With HSE06@PBE, we obtain for the (11-20) surface of hexagonal CsMgCl3 [P63/mmc] (11.2 Å film) a theoretical direct gap E_g,dir of 5.846 eV. As measured, bulk CsMgCl3 (P63/mmc) has a band gap of 8.5 eV.
With GGA-PBE, we obtain for the neutral v_As defect (site 2 of 3) in ordered InP0.25As0.75 [#160] (32-atom cell, from the pure elements) a ΔE_f of 2.26 eV.
With GGA-PBEsol, we obtain for the Sb_Si defect in TiSiC2 [#160] (under -1% of biaxial strain in the (0001) plane (on the ordered crystal's own axes), 1 in 16) a substitution energy E_sub of 2.61 eV.
With GGA-PBEsol, we obtain for ordered Ga0.5Al0.5N [#156] (under +1.6% of biaxial strain in the (0001) plane) an a of 3.197 Å and a lattice parameter c of 10.10 Å.
With r2SCAN+D3(BJ), we obtain for ordered HgSe0.5Te0.5(110) [#26] (7.7 Å film) a conduction band minimum below the vacuum level of 4.38 eV.
Calculations on the neutral v_Y defect in Y3SiF5 [#189] (27-atom cell) with LDA yield a theoretical E_gap (HOMO-LUMO) of 0.000 eV.
Calculations on TiO2(001) [#62] (9.1 Å film) with PBE+rVV10L yield an IP of 6.59 eV. Experimentally, TiO2 (P42/mnm) has an ionisation energy of 7.36 eV (single crystal, (001) face, photoelectron spectroscopy).
Calculations on the P_N defect in ZrHf2CN [#160] (1 in 7) with GGA-PBE yield an a of 3.314 Å, a lattice parameter c of 23.73 Å, an avg. dopant–NN distance (6 neighbors) of 2.463 Å and a relative variation of the volume per atom of 2.519 %.
Calculations on bcc Fe(001) (9.9 Å film) with PW91 yield a DOS near E_F (about ±0.2 eV) of 1.189 states/eV per atom, a spin polarisation near the Fermi level of -6.96 % and a largest atomic spin magnetic moment of 2.922 Bohr magnetons.
Calculations on SrRbCO3F(11-20) [#187] (13.2 Å film) with GGA-PBEsol yield a conduction band minimum below the vacuum level of 1.62 eV.
Calculations on ordered Zr0.5Ti0.5O2(100) [#12] (10.3 Å film) with GGA-PBEsol yield a conduction band minimum below the vacuum level of 3.95 eV.
Calculations on Bi3Pt2Sb(0001) [#148] (4.0 Å film) with r²SCAN yield a surface formation energy of 0.43 J/m².
Calculations on InScO3 [R3c] with HSE06 yield a theoretical bandgap energy of 4.17 eV.
With LAK, we obtain for hexagonal BiNa3(10-10) [#194] (9.4 Å film) a vacuum work function of 3.10 eV.
With rev-vdW-DF2, we obtain for a 2D form of PbSe [#63] (3 layers) a theoretical direct gap E_g,dir of 0.970 eV. Experimentally, bulk PbSe (rocksalt, Fm-3m) has a smallest direct gap of 0.29 eV (300 K).
With GGA-PBE, we obtain for Zr2HfCN2(110) [#107] (9.2 Å film) a DOS near E_F (about ±0.2 eV) of 0.204 states/eV per atom.
With GGA-PBE, we obtain for the (110) surface of CsCl-type MgPd [Pm-3m] (6.8 Å film) a surface formation energy of 1.09 J/m².
Calculations on the (11-20) surface of Sr2N [R-3m] (3.8 Å film) with GGA-PBE (remark: doubtful: the average over energy may be far from the value at the Fermi level itself, and can even change the other way) yield a DOS near E_F (about ±0.2 eV) of 0.370 states/eV per atom.
Calculations on the neutral v_Hf defect (next to 6 Hf, 2 Y and 4 Zr) in ZrHf2Y [#25] (32-atom cell) with r²SCAN yield a mean outward relaxation of the nearest neighbours around the defect of 0.020 Å and a greatest distance moved by any host atom of 0.214 Å.
Calculations on a 2D form of Sn2HfS3Se3 with LAK (remark: doubtful) yield an IP of 6.42 eV.
With PBE+D3, we obtain for the C_N defect (site 3 of 8) in ordered Ge1.5Si1.5N4 [#6] (1 in 16) (remark: doubtful: it includes the strain energy of another functional's geometry) a substitution energy E_sub of 2.79 eV.
Calculations on Mg3BeO4 [Cm] with r²SCAN (remark: doubtful: it includes the strain energy of another functional's geometry) yield a BeO–MgO mixing energy (P63mc endmembers as reference) of 108.3 meV per atom.
Calculations on PdPtGeSi(010) [#26] (12.3 Å film) with vdW-DF-cx (remark: doubtful: it includes the strain energy of another functional's geometry) yield a surface formation energy of 2.10 J/m².
Calculations on CuAgCo2(110) [#99] (7.6 Å film) with GGA-PBE yield a surface formation energy of 1.46 J/m².
Calculations on ZrGeO4(100) [#65] (6.5 Å film) with HSE06@PBE yield a theoretical direct gap E_g,dir of 3.396 eV.
Calculations on SnPb4Se5(11-20) [#166] (8.6 Å film) with GGA-PBE yield an IP of 4.56 eV.
Calculations on the neutral S_i defect in Mg6SeSTe4 [#12] (36-atom cell, from the pure elements) with GGA-PBE (remark: doubtful: it includes the strain energy of another functional's geometry) yield a ΔE_f of 0.76 eV.
With GGA-PBEsol, we obtain for Cr substituting for Sn in Cu2ZnSnS4 [I-4] (1 in 4) a substitution energy E_sub of 0.08 eV.
Calculations on Al2NiPt [#31] with PET-OMAD-S (machine-learned potential) yield an atomic volume of 13.6 A^3/atom.
With GGA-PBE, we obtain for SnNi2Sc2(100) [#127] (3.6 Å film) a surface formation energy of 1.41 J/m².
With GGA-PBEsol, we obtain for delafossite InAgO2(11-20) (6.6 Å film) a mean nearest-neighbour (NN) spacing of 2.057 Å, a slab thickness d between the centres of the outermost atoms of 5.010 Å and a minimum nearest-neighbour distance of 2.026 Å.
Calculations on Ge with r²SCAN yield a Voigt–Reuss–Hill shear modulus of 55.10 GPa, a Hill Young's modulus E_H of 131.3 GPa, a c11 of 125.8 GPa, a c12 of 43.50 GPa, a c44 of 67.02 GPa and a Poisson's ratio from the Hill-averaged bulk and shear moduli of 0.192. In the lab, it shows a shear modulus of 54.8 GPa, a Young's modulus of 130 GPa, a C11 of 128.9 GPa (single crystal, 300 K), a C12 of 48 GPa (diamond), a C44 of 67.1 GPa (at room temperature, by ultrasonic waves, on a single crystal) and a Poisson's ratio of 0.278 (diamond cubic, 125 to 375 K).